{"formula": "La2FeAlO6", "sg": "#123", "xc": "r2SCAN", "remark": "doubtful", "atomic volume [Å3/atom]": 11}
{"formula": "PtNi3CuAl3", "sg": "P4mm", "xc": "PBE", "atomic volume [Å3/atom]": 13}
{"formula": "BaSrZrTiO6", "sg": "#25", "case": "under biaxial strain of +1.5% in the (001) plane", "xc": "PBEsol", "atomic volume [Å3/atom]": 14}
{"formula": "1T-palladium ditelluride", "case": "external pressure of 2 GPa", "xc": "r2SCAN", "atomic volume [Å3/atom]": 24, "expt.": "PdTe2 (P-3m1) at ambient pressure: volume = 23.90 Å³/atom (113 K, diffraction)"}
{"formula": "ordered Ge0.5Si0.5O2", "sg": "#173", "xc": "MACE-MPA-0 (machine-learned potential)", "atomic volume [Å3/atom]": 17}
{"formula": "Co5Pd3", "sg": "#6", "case": "under biaxial strain of -1% in the (100) plane", "xc": "SevenNet-l3i5 (machine-learned potential)", "atomic volume [Å3/atom]": 13}
{"formula": "SnGa4Se7", "sg": "#7", "case": "+0.5% strain applied along the [001] axis", "xc": "r2SCAN", "atomic volume [Å3/atom]": 27, "expt.": "unstrained SnGa4Se7 (Pc): volume = 26.25 Å³/atom (293 K, diffraction)"}
{"formula": "ordered Hg0.5Zn0.5Te", "sg": "#156", "case": "under biaxial strain of +0.75% in the (0001) plane", "xc": "Stillinger-Weber (force field)", "atomic volume [Å3/atom]": 31}
{"formula": "ZnSiN2 (zinc silicon nitride)", "sg": "#160", "xc": "CHGNet 0.3.0 (machine-learned potential)", "atomic volume [Å3/atom]": 11}
{"formula": "half-Heusler MgCuBi", "xc": "SevenNet-0 (machine-learned potential)", "atomic volume [Å3/atom]": 22}
{"formula": "SnSi3C2Ge2", "sg": "#6", "xc": "PBEsol", "atomic volume [Å3/atom]": 15}
{"formula": "cubic perovskite lanthanum aluminium oxide", "xc": "r2SCAN", "atomic volume [Å3/atom]": 11, "expt.": "volume = 11.11 Å³/atom (diffraction)"}